FrYPo<sub>2</sub> (space group P6<sub>3</sub>/mmc), I replacing Po (I<sub>Po</sub>), 6.25% I doping
functional: r2SCAN meta-GGA
remark: doubtful
total magnetic moment per cell: 0.333 μB
largest local magnetic moment (spin contribution): 0.043 μB

ZrNiCuAl (110) surface (space group F-43m), 6.5 Å thick
functional: HSE06 hybrid DFT
work function: 4.04 eV

rhombohedral ScLiNa₂Cl₆ (space group R3, No. 146), neutral Sc on the Na site (site 2 of 2), periodic cell with 40 atoms
functional: HSE06+SOC
computed largest gap near E<sub>F</sub>: 3.714 eV
computed HOMO-LUMO energy gap ΔE<sub>HL</sub>: 0.152 eV
total magnetic moment per cell: 1.999 μB
largest local magnetic moment (spin contribution): 0.544 μB
maximum on-site orbital magnetic moment (absolute value): 0.219 μB

Rh<sub>3</sub>NiB<sub>2</sub> (space group C2/m)
functional: r2SCAN meta-GGA
DOS within ~0.4 eV of E<sub>F</sub>: 0.574 states/eV per atom

NbIr (space group P4/mmm), Ga replacing Nb (Ga<sub>Nb</sub>), 1 out of 16
functional: MACE-MPA-0 (machine-learned potential)
substitutional energy: 0.14 eV

ZrSnS<sub>3</sub>Se (space group Imm2), Nb replacing Sn (Nb<sub>Sn</sub>), 1 out of 4
functional: DFT (PBEsol)
computed HOMO-LUMO energy gap ΔE<sub>HL</sub>: 0.000 eV

SrVCoP<sub>2</sub> (100) surface (space group I-4m2), 3.8 Å thick
functional: DFT (PBEsol)
DOS within ~0.2 eV of E<sub>F</sub>: 1.047 states/eV per atom
spin polarization near the Fermi level: -4.94 %
largest local magnetic moment (spin contribution): 1.229 μB

orthorhombic MnAl<sub>6</sub>, Si replacing Al (Si<sub>Al</sub>) (site 2 of 3), 8.33% Si doping
functional: HSEsol
DOS within ~0.4 eV of E<sub>F</sub>: 0.251 states/eV per atom

TbB2 (space group P6/mmm)
functional: DFT (PBEsol)
DOS within ~0.2 eV of E<sub>F</sub>: 1.429 states/eV per atom
average Fermi velocity: 1.423 10⁵ m/s
spin polarization near the Fermi level: -77.14 %
largest local magnetic moment (spin contribution): 6.107 μB
lab value: ordered moment = 8.3 μB (for Tb, 5 K, neutron powder diffraction)

Pt5Al (space group P-62m), (10-10) surface, 16.6 Å film
functional: HSE12
DOS within ~0.2 eV of E<sub>F</sub>: 0.508 states/eV per atom

Ag<sub>2</sub>AsS<sub>3</sub> (space group Cm), Cl replacing S (Cl<sub>S</sub>) (next to 2 Ag and 2 As), 1 out of 15
functional: DFT (PBEsol)
DOS within ~0.4 eV of E<sub>F</sub>: 0.120 states/eV per atom

LaC<sub>8</sub> (10-11) surface (space group P6/mmm), 9.5 Å thick
functional: HSEsol
DOS within ~0.2 eV of E<sub>F</sub>: 0.192 states/eV per atom

Ti<sub>3</sub>Mo<sub>2</sub>Si<sub>3</sub>C<sub>8</sub> (space group P3m1), Al replacing Si (Al<sub>Si</sub>) (site 1 of 3), 16.7% Al doping
functional: r2SCAN meta-GGA
a-axis lattice constant: 3.198 Å
unit cell dimension c: 21.89 Å
mean distance between the dopant and its 4 nearest neighbours: 1.996 Å
ΔV<sub>atom</sub>/V<sub>atom</sub>: 0.979 %

Ba<sub>2</sub>CuZn (space group P6<sub>3</sub>/mmc)
functional: HISS
computed VBM–CBM gap: 0.00 eV

AgGaSe<sub>2</sub>O<sub>8</sub> (space group C2/m), neutral Ag on the Ga site (Ag<sub>Ga</sub>), 48-atom host supercell, chemical potentials taken from the elemental phases
functional: AM05
remark: doubtful: it includes the strain energy of another functional's geometry
energy of formation: 5.18 eV

MgPt2Ga (space group P63/mmc), neutral Ga vacancy, 32-atom cell, from the pure elements
functional: OFR2
remark: doubtful: it includes the strain energy of another functional's geometry
energy of formation: 2.63 eV

PtNi<sub>6</sub> (space group R-3)
functional: DFT (PBEsol)
DOS within ~0.4 eV of E<sub>F</sub>: 1.484 states/eV per atom
spin polarization near the Fermi level: -59.69 %
largest local magnetic moment (spin contribution): 0.671 μB

LaPt<sub>4</sub>Ni (space group P6/mmm)
functional: DFT (PBEsol)
V/N: 17.4 A^3/atom

Zr2Ir3In2 (space group R-3m), neutral Ir vacancy (11-fold site), 28-atom cell
functional: r2SCAN meta-GGA
average outward displacement of the defect's nearest neighbors: -0.026 Å
largest displacement of a host atom: 0.113 Å

Cd<sub>5</sub>ZnS<sub>3</sub>Se<sub>3</sub> (space group R3), Bi replacing Se (Bi<sub>Se</sub>) (site 3 of 3), 1 out of 12
functional: DFT-LDA
total magnetic moment per cell: 0.958 μB
largest local magnetic moment (spin contribution): 0.295 μB

Pt<sub>2</sub>AgCu<sub>4</sub> (space group R3m)
functional: PET-MAD-S 1.6 (machine-learned potential)
V/N: 13.6 A^3/atom

In<sub>7</sub>NP<sub>6</sub> (space group Imm2)
functional: HSE06 hybrid DFT
computed largest gap near E<sub>F</sub>: 0.467 eV
computed HOMO-LUMO energy gap ΔE<sub>HL</sub>: 0.467 eV

InGa<sub>2</sub>As<sub>3</sub> (110) surface (space group C222<sub>1</sub>), 11.0 Å thick
functional: r2SCAN meta-GGA
computed min. direct gap: 1.265 eV

Hf3Si2 (space group P4/mbm), Co substituting for Si, 1 in 12
functional: DFT (PBEsol)
DOS within ~0.4 eV of E<sub>F</sub>: 0.720 states/eV per atom